Within HSE, Pd5PbAs (P4/mmm) (on the lattice of Pd5PbP) is found to have a calculated band gap E_g of 0.00 eV. Within HSE, Y6As2SbBi3 (C2/m, No. 12) (pressure: 4 GPa) is found to have a calculated band gap E_g of 0.00 eV. Within r²SCAN, GaAl4PAs4 (R3m, No. 160) (applied [1-100]–[11-20] shear of +3.38%) is found to have an electron effective mass m* of 0.35 m0. Co2Pt2Ni3 (Cm, No. 8) was studied in r²SCAN+rVV10, where its DOS within ~0.2 eV of E_F equals 0.870 states/eV per atom, its spin polarisation near the Fermi level equals -67.86 % and its highest spin moment of any atom equals 2.113 μ_B. Sc4Pt2PdCu (R-3m, No. 166) was studied in PET-OMat-S (machine-learned potential), where its V/N equals 17.8 Å^3/atom. Within BLYP, SrPt2GaAl (I-4m2) is found to have a DOS within ~0.2 eV of E_F of 0.464 states/eV per atom. NaUO3 (Pm-3m) was studied in PBEsol+U, where its V/N equals 16.0 Å^3/atom. In the lab, NaUO3 (Pnma) shows a volume of 14.11 Å³/atom (diffraction). Within r²SCAN, Ti2Nb2Ge3 (R-3m) is found to have a V/N of 18.0 Å^3/atom. LiCuGa2Te4 (I-42m) was studied in r²SCAN, where its E_form equals -0.52 eV per atom. MgPo (F-43m, No. 216) was studied in RPA@r²SCAN, where its E_form equals -0.85 eV per atom. CaPb4Te2Se3 (Cm) was studied in GGA-PBEsol, where its V/N equals 30.0 Å^3/atom. Within LDA, Rh2O3(II)-type In2O3 (remark: doubtful) is found to have a direction-averaged hole mass m_h (harmonic mean) of 2.070 m0. Within r²SCAN+D3(BJ), C10H8Cl2AgI2N2 (P-1) is found to have a V/N of 13.7 Å^3/atom. Cu3AgIn5 (I-4m2, No. 119) (applied [001]–[100] shear of +3%) was studied in r²SCAN, where its average nearest-neighbour interatomic distance equals 2.665 angstrom, its shortest bond length from Ag to its first coordination sphere equals 2.668 angstrom and its longest Ag bond length in the first coordination shell equals 3.183 angstrom. InSH (Pm, No. 6) was studied in rev-vdW-DF2, where its electron effective mass m* equals 0.31 m0. Within GFN1-xTB (tight binding), GaAlPAs (Pmm2, No. 25) (-1% (001) biaxial strain) is found to have a V/N of 22.0 Å^3/atom. NaLiRu2O6 (C2, No. 5) was studied in GGA-PBEsol, where its reflectance at 589 nm equals 20.31 %, its index of refraction at 589 nm equals 2.212, its k at 589 nm equals 0.887, its index of refraction at 193 nm equals 2.210 and its k at 193 nm equals 1.908. Within r²SCAN+D3(BJ), Na2H11PO8 (Pmn21, No. 31) (-1.5% [100] uniaxial strain) is found to have a calculated direct gap E_g,dir of 6.113 eV. Within PET-OMat-S (machine-learned potential), Fe5GaGe2 (I4/mmm, No. 139) is found to have an E_form of -0.04 eV per atom. Within GGA-PBEsol, Hf2MnAu9 (P4/mmm) is found to have a crystal density of 17.25 g/cc, a cell parameter a of 4.178 angstrom and an average of the 12 shortest interatomic distances from the Hf site of 2.928 angstrom. Within PET-OMat-S (machine-learned potential), Hf2MnCo3 (R-3m, No. 166) is found to have a lowest optical phonon frequency at Γ (imaginary shown as negative) of 110.8 cm⁻¹. C16H11IO (P1, No. 1) was studied in GLLB-SC, where its direction-averaged hole mass m_h (harmonic mean) equals 2.600 m0. Within r²SCAN, Sc5PdZn4 (P4/mmm, No. 123) is found to have a DOS within ~0.2 eV of E_F of 0.741 states/eV per atom. Within r²SCAN, CuHg2InS4 (Cm, No. 8) is found to have an average of the 4 shortest interatomic distances from the Cu site of 2.336 angstrom. HfZrSe2Te2 (C2/m) was studied in rVV10, where its cell parameter a equals 14.64 angstrom, its cell length b equals 3.902 angstrom, its c-axis lattice parameter equals 6.755 angstrom, its crystal density equals 6.497 g/cc, its average nearest-neighbour interatomic distance equals 2.778 angstrom and its lattice angle β of the conventional cell equals 115.2 °. high-pressure clinoenstatite (MgSiO3) was studied in r²SCAN, where its electron effective mass m* equals 0.42 m0. Cu3Al5 (C2/m, No. 12) (pressure: 4 GPa) was studied in optB88-vdW, where its calculated band gap E_g equals 0.00 eV. Y2RuZnC (P4/mmm, No. 123) (+1% (100) biaxial strain) was studied in HSE, where its calculated band gap E_g equals 0.00 eV. Ga4Al3P2As5 (R3m, No. 160) was studied in PET-OMAD-S (machine-learned potential), where its Voigt–Reuss–Hill shear modulus equals 38.35 GPa, its modulus of elasticity (Hill average) equals 97.09 GPa, its elastic stiffness constant C11 equals 128.3 GPa, its elastic stiffness constant C12 equals 43.71 GPa, its elastic stiffness constant C13 equals 35.19 GPa and its elastic stiffness constant C33 equals 137.2 GPa. InY2Pd3 (P4/mmm, No. 123) was studied in PET-OMat-S (machine-learned potential), where its V/N equals 20.5 Å^3/atom. Within PBEsol+SOC, NaCl-type YSe (-1.6% [001] uniaxial strain) is found to have a DOS within ~0.2 eV of E_F of 0.504 states/eV per atom and a mean Fermi velocity ⟨v_F⟩ of 8.228 10⁵ m/s. MAX-phase Mo2GaC (-2.4% [0001] uniaxial strain) was studied in MS0, where its DOS within ~0.2 eV of E_F equals 0.519 states/eV per atom, its ΔE vs. the undeformed cell equals 1.462 meV atom⁻¹ and its uniaxial normal stress (compression negative) equals -3.991 GPa.